We ran PET-OMat-S (machine-learned potential) on La2CoGa8 (P4/mmm) (+2% uniaxial strain along [100], other dimensions held) and found that its elastic strain energy is 3.019 meV atom⁻¹ and its uniaxial stress (+ tensile, − compressive) is 2.312 GPa.

We ran rev-vdW-DF2 on Ni$_2$PtSe$_3$Te$_3$ (R3) and found that its volume per atom is 21.0 Å3/atom.

When Al$_6$As$_3$In$_2$N$_5$ (P3m1) is calculated with r2SCAN (remark: doubtful), the ΔH$_f$ is -0.68 eV atom⁻¹.

We ran MACE-MPA-0 (machine-learned potential) on CuIrNi$_5$Pd (Immm) (remark: without LO-TO splitting) and found that its highest Γ-point phonon frequency is 271 cm⁻¹.

When wurtzstannite Cu$_2$S$_4$SnZn (P = 12 GPa) is calculated with r2SCAN, the volume per atom is 17.6 Å3/atom. Experiment gives Cu2S4SnZn (I-4) at ambient pressure a volume of 20.02 Å³/atom (293 K, diffraction).

When Ni$_2$RhTa (P4/mmm) is calculated with PET-OMat-S (machine-learned potential), the elastic modulus C$_{44}$ is 130.2 GPa, the Poisson's ratio (Hill) is 0.306, the speed of sound (longitudinal, polycrystalline) is 5.319 km s⁻¹, the isotropic aggregate V$_S$ is 2.809 km s⁻¹ and the Debye characteristic temperature from elastic data is 395.6 K.

When CCl$_2$F$_3$I (Cmce) (uniaxial strain ∥ [001]: -2.4%) is calculated with r2SCAN+D3(BJ)-ATM (remark: doubtful), the effective mass of electrons is 4.37 mₑ.

We ran r2SCAN on Ni5Pt3 (I-4m2) and found that its volume per atom is 12.5 Å3/atom.

When Au$_3$Ni$_4$ (I4/mmm) (FM ordering) is calculated with PBEsol, the isotropic aggregate V$_S$ is 1.715 km s⁻¹ and the Debye characteristic temperature from elastic data is 244.0 K.

We ran PBEsol on Al2SnSe (I-42d) and found that its VRH shear modulus G is 24.16 GPa, its Young's modulus E in the Hill approximation is 62.56 GPa, its elastic modulus C$_{11}$ is 70.48 GPa, its elastic modulus C$_{12}$ is 42.72 GPa and its elastic modulus C$_{13}$ is 39.04 GPa.

We ran HSE06 on rock-salt VC (Fm-3m) and found that its computed band-gap energy is 0.00 eV. In the lab, VC (Fm-3m) shows a band gap of 0 eV (NaCl type, a metal, no gap).

When AuCo$_5$ (Cmmm) (cell parameters taken from Pd$_5$Au) is calculated with r2SCAN, the DOS within ~0.2 eV of E$_F$ is 1.054 states/eV per atom, the spin polarisation near the Fermi level is -71.68 % and the largest atomic spin magnetic moment is 2.089 μB.

We ran PBEsol on LaNaO$_6$Zr$_2$ (R3) (cell parameters taken from NaLaTi$_2$O$_6$) and found that its harmonic average of the effective mass of holes over crystal directions is 1.607 mₑ, its VRH shear modulus G is 45.73 GPa, its Young's modulus E in the Hill approximation is 129.4 GPa, its elastic modulus C$_{11}$ is 368.4 GPa and its elastic modulus C$_{12}$ is 250.2 GPa.

We ran LDA on rhombohedral S (R-3) (+2.25% biaxial strain in the (0001) plane) and found that its volume per atom is 20.8 Å3/atom. In the lab, unstrained S (R-3) shows a volume of 23.56 Å³/atom (183 K, diffraction).

We ran r2SCAN on O$_6$Pb$_2$SnZr (Pmm2) (+1% biaxial strain parallel to (001)) and found that its effective mass of electrons is 0.36 mₑ.

When CsI$_3$K$_2$ (P$\bar{3}$m1) is calculated with SCAN (remark: doubtful: it includes the strain energy of another functional's geometry), the ΔH$_f$ is -1.83 eV atom⁻¹.